Experiment gives MgGeN2 (Pna21) a band gap of 4.28 eV (film, optical transmittance). According to DFT (PBEsol), orthorhombic magnesium germanium nitride(100) surface (#33) (5.5 Å thick layer) has a computed band gap of 1.55 eV.